Calculated properties

| formula | symmetry | functional | remark | ΔHf [eV per atom] | measured |
|---|---|---|---|---|---|
| Y2F3Cl3 | P-6m2 | BLYP | doubtful: it includes the strain energy of another functional's geometry | -2.96 | - |
| AlScYN3 | I4mm | PET-OMat-S (machine-learned potential) | - | -1.44 | - |
| Sn2HgMg2S5 | I4/mmm | PET-OMat-S (machine-learned potential) | - | -0.70 | - |
| PtSi | P63mc | GGA-PBE | doubtful: it includes the strain energy of another functional's geometry | -0.38 | PtSi (Pnma): formation enthalpy = -120 kJ/mol (298.15 K) |
| GaAuSr2O4 | P4/mmm | SevenNet-0 (machine-learned potential) | - | -1.73 | - |
| NiPtCo | P3m1 | r2SCAN meta-GGA | doubtful: it includes the strain energy of another functional's geometry | -0.01 | - |
| InAl3N4 | Cmmm | PW91 | doubtful: it includes the strain energy of another functional's geometry | -0.72 | - |
| Sn3S2Se4 | P3m1 | PBE+D3(BJ) | - | -0.41 | - |
| Nb2YLaO8 | C2 | optB88-vdW | doubtful: it includes the strain energy of another functional's geometry | -3.51 | - |
| chalcopyrite SnCdAs2 | - | GGA-PBE | doubtful: it includes the strain energy of another functional's geometry | -0.13 | formation enthalpy = -60.7 kJ/mol |
| BiMnS2Cl | C2/m | GGA-PBEsol | - | -0.62 | - |
| Ge4Si | C2/m | GGA-PBE | doubtful: it includes the strain energy of another functional's geometry | 0.03 | - |